Computed values

Q: What does r2SCAN give for MnNi3Al2 [P4/mmm] (-1.5% uniaxial strain along [100])?
A: The net moment is 0.77 μB per atom.

Task: estimate the r2SCAN result for Au2ZnSnSe4 [Aem2].
Answer: density of states within about 0.4 eV of the Fermi level 0.251 states/eV per atom

Task: estimate the PBEsol result for Hf2SiGeO8 [Imm2].
Answer: volume 10.6 Å³ per atom

Task: estimate the SevenNet-0+D3(BJ) (machine-learned potential) result for In2SeS [P-6m2].
Answer: volume 27.7 Å³ per atom

Q: What does PBEsol give for Sn3Ge5 [P3m1] (+0.5% (0001) biaxial strain)?
A: The volume is 27.3 Å³ per atom.

Q: What does r2SCAN give for CsCl-type TaMo?
A: The density of states within about 0.2 eV of the Fermi level is 0.612 states/eV per atom and the mean Fermi velocity is 7.676 10⁵ m/s.

Q: What does r2SCAN give for AlB2-type HfB2 (+3% uniaxial strain parallel to [0001])?
A: The volume is 10.1 Å³ per atom.
In experiments on unstrained HfB2 (P6/mmm), the volume is 9.90 Å³/atom (diffraction).

Q: What does PBE give for LaRu3Pb2 [P6/mmm]?
A: The net moment is 0.19 μB per atom.

Q: What does rev-vdW-DF2 give for As2SiMoO8 [Pm]?
A: The mean electron mass is 1.69 electron masses.

Task: estimate the r²SCAN+rVV10 result for VRuSi [P31m] (using the WRuSi cell parameters) (remark: doubtful: the average over energy may be far from the value at the Fermi level itself, and can even change the other way).
Answer: density of states within about 0.2 eV of the Fermi level 0.717 states/eV per atom

Task: estimate the r2SCAN result for Li2HfMoO6 [R3] (+1.6% (0001) biaxial strain).
Answer: computed smallest direct gap 3.585 eV

Q: What does PBEsol give for L10 CoPt?
A: The density of states within about 0.2 eV of the Fermi level is 1.167 states/eV per atom, the mean Fermi velocity is 3.736 10⁵ m/s, the spin polarisation near the Fermi level is -64.63 % and the largest spin moment on one atom is 1.939 μB.
Experimentally, CoPt (P4/mmm) has an ordered moment of 1.7 μB (for Co, on a powder).

Task: estimate the r2SCAN result for AsNbO4 [P-1] (remark: doubtful).
Answer: mean electron mass 1.82 electron masses

Q: What does PBE+U give for Gd4Pt7Si2 [Pbam]?
A: The volume is 18.9 Å³ per atom.

Q: What does LDA give for Zn7GeO8 [Cm]?
A: The energy of formation is -1.47 eV per atom.

Task: estimate the PBE+U result for CaNi2Pb2O7 [Cmc21].
Answer: lattice constant a 19.41 Å, lattice constant b 5.522 Å and lattice constant c 5.695 Å

Task: estimate the PBEsol result for TiCrO3 [R-3].
Answer: volume 9.8 Å³ per atom

Task: estimate the r2SCAN result for AlB4N3As2 [Cm] (at 2 GPa).
Answer: computed band gap 0.57 eV

Q: What does r2SCAN give for ZrTiVSi3 [Amm2] ([001]–[010] shear strain: +0.75%)?
A: The mean distance to the nearest neighbour is 2.618 Å, the shortest distance from Zr to its first shell of neighbours is 2.762 Å and the longest distance from Zr to its first shell of neighbours is 2.887 Å.

Task: estimate the SevenNet-l3i5 (machine-learned potential) result for Mn2AuZn [P4/mmm] (remark: doubtful: it relaxed to a cell whose proportions differ from the given one's by over 8%).
Answer: highest zone-centre vibration of the computed cell 219.8 cm⁻¹

Task: estimate the GW (G₀W₀@PBE) result for Ge2SSe [P21/m].
Answer: computed band gap 1.24 eV
When Ge2SSe (alloy, Pnma) is measured, the band gap is 1.28 eV (optical absorption).

Q: What does vdW-DF2 give for TiPI [P3m1]?
A: The elastic constant C13 is 8.99 GPa, the elastic constant C33 is 32.67 GPa, the elastic constant C44 is 6.19 GPa and the Poisson's ratio (Hill average) is 0.268.

Task: estimate the PET-MAD-S 1.6 (machine-learned potential) result for Ca4PBiO [I4mm] (-0.5% (100) biaxial strain) (remark: without LO-TO splitting).
Answer: top optical phonon 397 cm⁻¹

Task: estimate the PBEsol result for perovskite BaZrS3 (+1% (100) biaxial strain).
Answer: lowest optical phonon at the zone centre (negative if imaginary) 48.70 cm⁻¹

Task: estimate the LDA result for GeO [Cmc21].
Answer: computed smallest direct gap 2.139 eV

Q: What does PBEsol give for TiReB [Fmmm]?
A: The density of states within about 0.2 eV of the Fermi level is 0.418 states/eV per atom.

Q: What does PBEsol give for HfWN2 [P-6]?
A: The density of states within about 0.4 eV of the Fermi level is 0.152 states/eV per atom.

Task: estimate the LDA result for Mn2PdPtNi4 [Pmm2] (remark: doubtful: it includes the strain energy of another functional's geometry).
Answer: energy of formation -0.06 eV per atom

Task: estimate the optB88-vdW result for B6N5P [R32] (at 4 GPa).
Answer: hole mass (harmonic mean over directions) 0.461 m_e

Task: estimate the PBE result for Hf4CO3 [Pmmm] (using the Hf4CN3 cell parameters).
Answer: density of states within about 0.2 eV of the Fermi level 0.424 states/eV per atom

Q: What does PET-MAD-S 1.6+D3(BJ) (machine-learned potential) give for Cs2CaH2Cl2 [P4/mmm]?
A: The energy of formation is -1.51 eV per atom.

Q: What does LDA give for CdFe2O4 spinel ferrite (remark: not the ground state)?
A: The density of states within about 0.4 eV of the Fermi level is 0.503 states/eV per atom, the spin polarisation near the Fermi level is -1.69 % and the largest spin moment on one atom is 4.109 μB.